Simulation summary

formula	space group	system	theory	result	experimental value
MgTi4O8	F-43m	-	DFT-r2SCAN	G 70 GPa; elastic modulus (E) 181 GPa	-
MgS	F-43m	-	r²SCAN+rVV10, Reuss's bound at 300 K	K_R (300 K, r2SCAN+rVV10) 59.6 GPa	MgS (Fm-3m): bulk modulus 78.9 GPa (powder, high-pressure equation of state)
hexagonal Co₃Mg₂Si	P6₃/mmc, no. 194	-	DFT-r2SCAN	density 5.32 g cm⁻³; energy relative to competing phases -27 meV/atom; E_coh per atom 3.90 eV per atom; electronic density of states at the Fermi level N(E_F) 0.65 per eV per atom	-
monoclinic SbS₂	C2/m, no. 12	-	HSE06, on the structure from r²SCAN+rVV10	HSE06 electronic dielectric constant 10.01	-
InSnO3	P-31m	-	DFT-r2SCAN	density 5.47 g cm⁻³; energy relative to competing phases 77 meV/atom; E_coh per atom 4.53 eV per atom	-
triclinic Cu₅O₁₀As₂	P1̄, no. 2	element: Cu	PBEsol+U+V (U and V by linear response)	fundamental gap from Hubbard-corrected PBEsol (PBEsol+U+V) 2.46 eV	-
orthorhombic CuIrLa	Imma, no. 74	-	DFT-r2SCAN	r2SCAN square-wire resistivity ρ (w = 8 nm, T = 300 K) 61.8 uOhm cm	-
orthorhombic Cu₃Se₂S	Cmcm, no. 63	-	DFT-r2SCAN	cell volume per atom 18.4 Å3/atom	-
alpha-Zn₂BaAs₂	-	(001) slab	DFT-r2SCAN	ionization potential (IP) 3.15 eV	-
Lu5Pb3	P63/mcm	(0001) surface	DFT-r2SCAN	surface formation energy 1.05 J/m2	-
Ge2Te3	C2/c	temperature: 300	r²SCAN+rVV10	largest principal value of the r2SCAN BTE lattice thermal conductivity tensor at 300 K 0.70 W/m·K; Tr(κ_L)/3 of the isotopically pure material at 300 K (BTE, r2SCAN functional) 0.57 W/m·K; 4-phonon to total scattering rate ratio for heat-carrying modes (phonon BTE, r2SCAN, 300 K) 15.9 %; MFP below which phonons contribute 50% of κ_lat at 300 K (r²SCAN, BTE) 26.9 nm; κ_lat along the a axis at 300 K from the phonon Boltzmann equation in r2SCAN 0.62 W/m·K; b-axis lattice thermal conductivity at 300 K from the Boltzmann transport equation with r2SCAN 0.70 W/m·K	-
Gd4AsSe3	R-3m	gap: HSE06, wavelength: 365, period: 100, width: 30, height: 150	r²SCAN, with independent particles	film n at 365 nm 2.42; film extinction coefficient at 365 nm 0.86	-
α-Sr2V2O7	P-1	-	DFT-r2SCAN	ε_∞ 3.42; frequency of the lowest Γ-point optical mode 46 cm^-1; highest zone-centre phonon wavenumber with the longitudinal-optical (LO) correction 970 cm^-1; mean polar phonon frequency 108 cm^-1; smallest eigenvalue of the total (electronic + ionic) static dielectric tensor 9.78	-
BaSrZr2O6	P4/mmm	(001) surface	DFT-r2SCAN	surface formation energy 1.14 J/m2	-
orthorhombic Ni₂Sc₂Ge₃	Cmcm, no. 63	-	phonons alone in r²SCAN, at 300 K	r2SCAN electron mean free path at 300 K 5.2 nm	-
TaBSe	Cmcm	-	DFT-r2SCAN	E_f -0.53 eV per atom	-
B2 PtAl	Pm-3m	-	DFT-r2SCAN	signed spin polarisation of the current (majority +, minority −) 0.00 %; minimum plasma frequency over all directions 8.26 eV; free-carrier plasma frequency along the direction where it is highest 8.26 eV; ρ × λ 8.1 10⁻¹⁶ Ω m²; product of bulk resistivity and mean free path along the most favourable axis 8.1 10⁻¹⁶ Ω m²; ρλ along the worst axis 8.1 10⁻¹⁶ Ω m²	-
orthorhombic In₃Mg₂Y	Cmmm, no. 65	(010) slab	DFT-r2SCAN	surface formation energy 0.86 J/m2	-
orthorhombic BiZr₂Sc	Cmcm, no. 63	-	DFT-r2SCAN	net magnetization 0.00 μB/atom	-
Mg3Bi2O	Cmcm	-	r²SCAN+rVV10	density 6.53 g cm⁻³; energy relative to competing phases 152 meV/atom; E_coh per atom 3.26 eV per atom; electronic density of states at the Fermi level N(E_F) 0.16 per eV per atom	-
La4GeS3	I4/mmm	-	DFT-r2SCAN	density 5.58 g cm⁻³; energy relative to competing phases -6 meV/atom; E_coh per atom 5.68 eV per atom; electronic density of states at the Fermi level N(E_F) 0.38 per eV per atom	-
monoclinic Mg₃TeSe₂	Cc, no. 9	(010) slab	DFT-r2SCAN	ionization potential (IP) 6.33 eV	-
Pr3Pt8Ga3	C2/m	-	DFT-r2SCAN	E_f -1.02 eV per atom	-
tetragonal Mg₄TeSe₂S	P4̄m2, no. 115	(201) slab	r²SCAN+rVV10	surface formation energy 0.70 J/m2	-